First-principles data

Al<sub>3</sub>GaN<sub>4</sub> (aluminum gallium nitride) (Pm-3m) by TPSS -> computed max. energy gap near E<sub>F</sub> 1.993 eV, computed occupied-unoccupied gap 1.993 eV [experiment: Al0.75Ga0.25N (alloy, wurtzite, P63mc): band gap 5.25 eV (film, 300 K, deep-UV photoluminescence)]
Na4TlCl4Br (C2/m) by DFT-PBEsol -> a-axis lattice constant 7.059 angstrom, b-axis lattice constant 4.076 angstrom, c-axis lattice parameter 17.24 angstrom, ρ 3.501 g/cm^3, average nearest-neighbor distance 2.869 angstrom, average nearest-neighbor distance around Cl (CN = 6) 2.906 angstrom
Cd3SSeTe (Imm2), (010) surface, 6.6 Å film by DFT-PBE -> E<sub>vac</sub> − E<sub>CBM</sub> 4.14 eV
LiCo<sub>2</sub>O<sub>4</sub> (lithium cobalt oxide) (P2/m), neutral Co-site vacancy (V<sub>Co</sub>) (site 1 of 2), 28-atom cell by DFT-PBE -> average displacement of first-nearest-neighbor atoms away from the defect site 0.198 angstrom, greatest distance moved by any host atom 0.229 angstrom